DFT results

1. Cu₃AuPd₆ in C2: mBEEF (remark: doubtful: it includes the strain energy of another functional's geometry) energy of formation -0.1 eV per atom
2. Ba₂LaRuO₆ in R-3, uniaxial [0001] strain of +3%: evGW@r2SCAN calculated band gap 2.5 eV
3. L12 Ni₃Ge in Pm-3m: GGA-PBEsol energy of formation -0.3 eV per atom [lab value: formation enthalpy = -117 kJ/mol]
4. SnO in Pmn2₁, -1% isotropic strain within the (100) plane: DFT-LDA calculated smallest direct gap 1.983 eV [lab value: unstrained SnO (P4/nmm): smallest direct gap = 2.27 eV]
5. LiAlO₂ in P6₃/mmc, 4 GPa: GLLB-SC calculated smallest direct gap 7.719 eV
6. CrRuPd₆ in P4/mmm: r2SCAN meta-GGA (remark: doubtful) volume 15 Å³ per atom
7. AgCuIn2S4 in Ama2: HSE06 hybrid DFT (remark: doubtful: it includes the strain energy of another functional's geometry) energy relative to the I-42m order 36.91 meV/atom
8. Mg₃LaZr₂ in P4/mmm: BEEF-vdW energy of formation 0.1 eV per atom
9. La₆O₆SeS₂ in P-31m: LAK (remark: doubtful: it includes the strain energy of another functional's geometry) energy of formation -3.5 eV per atom
10. BaCr₂O₅ in Pmmn, uniaxial [001] strain of +1.5%: GGA-PBEsol volume 14 Å³ per atom
11. La₂Zn₅Al₃ in P-4m2, 3 GPa: SOGGA (remark: doubtful) density of states within about 0.2 eV of the Fermi level 0.380 states/eV per atom
12. InAsS₄ in I-4: HISS+SOC calculated band gap 3.7 eV
13. In₆GaP₄As₃ in R3m: GGA-PBEsol volume 26 Å³ per atom
14. Cr3Si-type Mo₃Pt: WC (remark: doubtful) density of states within about 0.2 eV of the Fermi level 0.927 states/eV per atom
15. Hf4VCN4 in I4mm: MS0 (remark: doubtful: the cell isn't fully relaxed) energy of formation -1.5 eV per atom
16. HfTiSi in P4/nmm: HISS volume 18 Å³ per atom
17. anti-La2O3-type Mg₃N₂, -3% isotropic strain within the (11-20) plane: TM hole mass (harmonic mean over directions) 0.431 m_e, energy relative to the unstrained cell 14.01 meV/atom, mean in-plane stress, positive in tension -6.633 GPa
18. Mg5BeNiS8 in Immm: GGA-PBEsol shear modulus (Hill average) 44.39 GPa, Young's modulus (Hill average) 109.8 GPa, Poisson's ratio (Hill average) 0.237, longitudinal speed of sound in a polycrystal 6.689 km/s, transverse speed of sound in a polycrystal 3.927 km/s
19. CoPd2Zn in P4mm: DFT-LDA volume 13 Å³ per atom
20. V₃Cr₃Sb₂ in R32: rSCAN density of states within about 0.2 eV of the Fermi level 0.777 states/eV per atom
21. La2CoIn8 in P4/mmm: rVV10 (remark: doubtful: it includes the strain energy of another functional's geometry) energy of formation -0.3 eV per atom
22. L12 MnPt3 in Pm-3m: WC density of states within about 0.2 eV of the Fermi level 0.834 states/eV per atom, mean Fermi velocity 3.801 10⁵ m/s, spin polarisation near the Fermi level 29.01 %, largest spin moment on one atom 3.612 μB [lab value: ordered moment = 3.6 μB (for Mn, 77 K, neutron diffraction with magnetization)]
23. Rh₄NiPtZn₆ in I4/mmm: MACE-MPA-0 (machine-learned potential) (remark: without LO-TO splitting) top optical phonon 221 cm⁻¹
24. Co₃PdSe₄S₄ in C2/m: RPA@r2SCAN energy of formation -0.3 eV per atom
25. AgSnTlS₃ in Cmcm, (001)-plane biaxial strain: +1.6%, cell clamped out of plane: GGA-PBEsol onset of strong absorption (10 per μm) 1.464 eV, reflectance at 589 nm 44.92 %, refractive index at 589 nm 4.516, refractive index at 193 nm 1.342, extinction coefficient at 193 nm 1.879
26. DyCuPb in F-43m: MS-B86bl net moment 1.6 μB per atom
27. Ta₂Nb₂Ru₅ in Immm: r2SCAN meta-GGA bulk modulus 254 GPa
28. HgZn₃Te₄ in I-42m: GGA-PBEsol bulk modulus 48 GPa
29. PdAuSb₂ in P-3m1, 4 GPa: PBEsol+DMFT largest lasting moment of a d shell in the paramagnet 0.014 μB, largest instantaneous moment of a d shell 0.722 μB, mass enhancement of the quasiparticles 1.006
30. Sn₂ZrS₄Se₂ in C2/m: rVV10 volume 25 Å³ per atom
31. LiH₂I in P2₁/m: DSH calculated smallest direct gap 7.449 eV
32. Ag3Cu2F7 in I4/mmm, at 16 GPa: vdW-DF3-opt2 density of states within about 0.4 eV of the Fermi level 0.275 states/eV per atom